According to MACE-MPA-0 (machine-learned potential), Zr2GaBiTe2 (P-4m2) has a K0 of 80 GPa.

At the r2SCAN0 level, Zn5Se2Te3 (Cm) shows a calculated band gap Eg of 2.81 eV.

According to optB88-vdW, TiPdSi2 (P2_1/m) (P = 6 GPa) has an average volume per atom of 14.8 Å³/atom.

Experimentally, KSrCO3F (P-6m2) has a size of the birefringence of 0.1117 (at 532 nm, refractive indices measured at five wavelengths). At the r²SCAN level, KSrCO3F (P-6m2) shows a minimum optical phonon frequency ω_min at the Γ point (imaginary modes negative) of 65.83 cm^-1, a mean electronic dielectric constant ε∞ of 2.249, an orientationally averaged refractive index in the long-wavelength limit of 1.500 and a linear birefringence (e-ray index minus o-ray index) of -0.109.

According to rigid-ion Morse (force field), MgZnSiGeO6 (R3) (+1.5% biaxial strain in the (0001) plane) has an E_strained − E_unstrained of 6.414 meV per atom and a half-trace of the in-plane stress tensor (compression negative) of 7.117 GPa.

According to EAM (force field), Ag2CuAl (I-4m2) has an average volume per atom of 15.8 Å³/atom.

According to LDA, PbGa2O4 (Cc) ((001) biaxial strain, ε = +0.75%) has a calculated band gap Eg of 3.38 eV.

At the PBEsol level, Mn2CoNi (Pmmm) shows a density of states within about 0.4 eV of the Fermi energy of 1.265 states/eV per atom and a largest single-site spin moment (m_max) of 2.053 Bohr magnetons.

According to SevenNet-0 (machine-learned potential), Sc2GaAl2P5 (Imm2) has a K0 of 73 GPa.

At the PBE level, InAlB2Sb4 (Cm) (-2% biaxial strain in the (001) plane) shows a calculated band gap Eg of 0.00 eV.

At the r2SCAN+rVV10 level, CrMoN2 (Pmm2) (constrained to the WMoN2 lattice) shows a density of states within about 0.2 eV of the Fermi energy of 0.303 states/eV per atom, a spin polarisation near the Fermi level of 64.81 % and a largest single-site spin moment (m_max) of 2.434 Bohr magnetons.

At the SCAN level, Mg3CdZn4O8 (Pm) (remark: doubtful: it includes the strain energy of another functional's geometry) shows a formation energy per atom of -2.05 eV per atom.